DFT results

Compound; Space group; Case; Functional; Remark; Result; expt.
Mo3WO12; Cm; +2% biaxial strain in the (001) plane; SOGGA11; doubtful; average electron effective mass 1.23 m0; -
AgInOS; P2_1/c, monoclinic; -; evGW0@r²SCAN; -; computed band gap 1.28 eV; -
B20 MnSi; P213; -; PBEsol; -; "C44 154.4 GPa; maximum local spin moment 0.971 μB; Poisson's ratio (Voigt–Reuss–Hill average) 0.219; longitudinal sound speed in the polycrystalline material 8.268 km s⁻¹; transverse elastic wave velocity in the polycrystal 4.960 km s⁻¹; elastic Debye temperature θD 730.6 K"; C44 = 126 GPa (B20 cubic, 6.5 K), ordered moment = 0.4 μB (B20, for Mn, approximate, low-temperature helical phase), Debye temperature = 534 K (B20, polycrystal, calorimetric, zero field, 2-18 K fit including magnetic spin-wave term, relaxation calorimetry)
barium lead hafnium oxide Ba2Pb4HfO8; I4/mmm, tetragonal; under an applied pressure of 6 GPa; HSE06; -; change in cell volume -5.660 %; -
Ga4N2PSb; R3m, rhombohedral; -; r²SCAN+rVV10; -; computed band gap 0.00 eV; -
La-Pd-Pt-Al compound La2Pd4Pt2Al; C2/m, monoclinic; uniaxially strained by +3.6% along [001]; r²SCAN-L; -; computed band gap 0.00 eV; -
NpSO5; -; sheet; PBEsol+U+D3(BJ); -; CBM depth below vacuum 5.43 eV; -
Mn-Ni-Ga compound MnNi5Ga4; P4/mmm, tetragonal; -; mBEEF; -; "average DOS within approximately ±0.2 eV of the Fermi level 0.474 states/eV per atom; near-EF spin polarization -16.32 %; maximum local spin moment 3.793 μB"; -